When Pt4GeSi (space group P-6m2) is calculated with SevenNet-0 (machine-learned potential) (remark: doubtful: it relaxed to a cell whose proportions differ from the given one's by over 8%), the ΔH_f is -0.37 eV per atom. We ran GGA-PBEsol on Mg10AlAs (space group Amm2) and found that its a-axis length is 10.18 Å, its length of lattice vector b is 3.185 Å, its c lattice constant is 15.70 Å, its mass per unit volume is 2.251 g/cm³ and its average nearest-neighbor distance is 2.995 Å. When LiGaAsCl (space group I2_12_12_1) (+2% biaxial strain in the (010) plane, other dimensions held) is calculated with HSE06@PBE, the theoretical minimum direct band gap is 1.960 eV. In the lab, NbO2 (I41/a) at ambient pressure shows a volume of 11.68 Å³/atom (diffraction). We ran r²SCAN on rutile NbO2 (at 3 GPa) and found that its volume is 11.6 A^3/atom. When Hf3Mo3C4Si2 (space group P-3m1) is calculated with SevenNet-l3i5 (machine-learned potential), the elastic constant C44 is 120.9 GPa. When Mg2Cd2Zn3O7 (space group R3m) (+2.4% biaxial strain in the (0001) plane) is calculated with GGA-PBE, the a-axis length is 3.429 Å, the c lattice constant is 57.66 Å, the mass per unit volume is 4.935 g/cm³, the average nearest-neighbor distance is 2.026 Å, the shortest bond length from Zn to its first coordination sphere is 1.977 Å and the longest Zn bond length in the first coordination shell is 2.071 Å. We ran GGA-PBE on Sn2PbSeTe2 (space group P2_1/m) and found that its volume is 31.9 A^3/atom. When GaSb is calculated with rSCAN, the volume is 28.7 A^3/atom. Experimentally, ZrO2 (tetragonal, P42/nmc) has a smallest direct gap of 5.87 eV (film, nanostructure, 5 nm layers in Al2O3 nanolaminate, Al2O3 absorption subtracted, optical transmission and reflection). When ZrO2 (space group P4_2/nmc) (at 6 GPa) is calculated with HSE06@PBE, the theoretical minimum direct band gap is 6.179 eV. We ran rev-vdW-DF2 on h-BN (space group P6_3/mmc) (+1.6% uniaxial strain along [1-100], other dimensions held) and found that its average nearest-neighbor distance is 1.457 Å, its shortest bond length from N to its first coordination sphere is 1.457 Å and its longest N bond length in the first coordination shell is 1.468 Å. Measurements on BP (F-43m) find a formation enthalpy of -115.5 kJ/mol (298 K, fluorine combustion calorimetry). When wurtzite BP (space group P63mc) is calculated with PET-OMat-S (machine-learned potential), the ΔH_f is -0.41 eV per atom. Experiment gives unstrained KCrS2 (R-3m) an ordered moment of 3.04 μB (for Cr, by neutron scattering). When KCrS2 (space group R-3m) (-3.6% biaxial strain in the (0001) plane) is calculated with GGA-PBEsol, the maximum spin magnetic moment on a single atom is 2.693 μB, the strain energy is 23.39 meV per atom and the avg. in-plane stress (+ = tension) is -5.301 GPa. When TaNbMo2 (space group C2/m) is calculated with PET-OMat-S (machine-learned potential) (remark: without LO-TO splitting), the highest-frequency Γ mode without LO–TO splitting is 236 1/cm. When a 2D form of CoBr2 (+0.8% uniaxial strain along a shortest lattice vector) is calculated with optB88-vdW, the electron work function is 5.94 eV. Experiment gives Ni (Fm-3m) a volume of 10.94 Å³/atom (diffraction). We ran GGA-PBE on Ni (space group Fm-3m) (no spin) and found that its volume is 10.8 A^3/atom. We ran GGA-PBE on K2SeBr6 (space group Fm-3m) (at 2 GPa) and found that its m_e* is 0.30 m_e. When RbNaMg2F6 (space group P4/mmm) is calculated with PET-MAD-S 1.6 (machine-learned potential), the lowest zone-center optical phonon frequency (negative if imaginary) is -50.59 1/cm. When Al7N2P3As2 (space group Cm) (at 6 GPa) is calculated with PET-MAD-S 1.6+D3(BJ) (machine-learned potential), the volume is 16.4 A^3/atom. We ran GGA-PBE on SiTeO4 (space group Cmmm) and found that its mass per unit volume is 5.408 g/cm³, its average nearest-neighbor distance is 1.881 Å, its a-axis length is 6.695 Å, its length of lattice vector b is 6.757 Å, its c lattice constant is 2.982 Å and its mean Si-site bond distance (CN = 6) is 1.851 Å. We ran GGA-PBE on Ni3CuIn2 (space group P-6m2) and found that its DOS within ~0.2 eV of E_F is 0.552 states/eV per atom. When LaBiLu2O6 (space group Pm) is calculated with PW91, the theoretical minimum direct band gap is 3.258 eV. We ran WC on IrPdGe2 (space group P21) and found that its theoretical energy band gap is 0.00 eV. We ran GGA-PBEsol on Lu2Se3 (space group R-3c) and found that its volume is 26.4 A^3/atom. In the lab, unstrained C (Fd-3m) shows a smallest direct gap of 7.3 eV (ultraviolet reflectance with Kramers-Kronig analysis). When C (space group Fd-3m) (-2% biaxial strain in the (001) plane) is calculated with PBE+D3(BJ), the theoretical minimum direct band gap is 5.511 eV. We ran GGA-PBEsol on Cs2HgS (space group Fm-3m) and found that its elastic constant C44 is 11.95 GPa, its ν (Hill average) is 0.297, its polycrystalline longitudinal sound velocity is 2.243 km s⁻¹, its v_t (polycrystal) is 1.205 km s⁻¹ and its Debye temperature Θ_D from the average sound velocity is 122.0 K. We ran GFN1-xTB (tight binding) on columbite TiO2 (-1.5% biaxial strain in the (001) plane) and found that its strain energy is 3.212 meV per atom and its avg. in-plane stress (+ = tension) is -3.815 GPa. We ran Stillinger-Weber (force field) on wurtzite ZnSe (space group P6_3mc) (+1% biaxial strain in the (0001) plane) and found that its strain energy is 1.594 meV per atom and its avg. in-plane stress (+ = tension) is 1.141 GPa. When MgMnF4 (space group Cmmm) (+2% uniaxial strain along [010]) is calculated with PET-OMat-S (machine-learned potential), the volume is 12.8 A^3/atom. In experiments on AgI (F-43m), the formation enthalpy is -14.91 kcal/mol, or -0.3233 eV/atom (zinc blende (γ)). We ran GGA-PBE on zinc-blende AgI and found that its ΔH_f is -0.37 eV per atom. We ran GGA-PBEsol on Pb2ZrTiO6 (space group P4/mmm) and found that its volume is 13.2 A^3/atom. When Si3CGe2 (space group Cm) is calculated with r²SCAN, the ΔH_f is 0.23 eV per atom. When HfZr3WC5 (space group R3m) is calculated with PET-OMAD-S (machine-learned potential), the volume is 12.0 A^3/atom.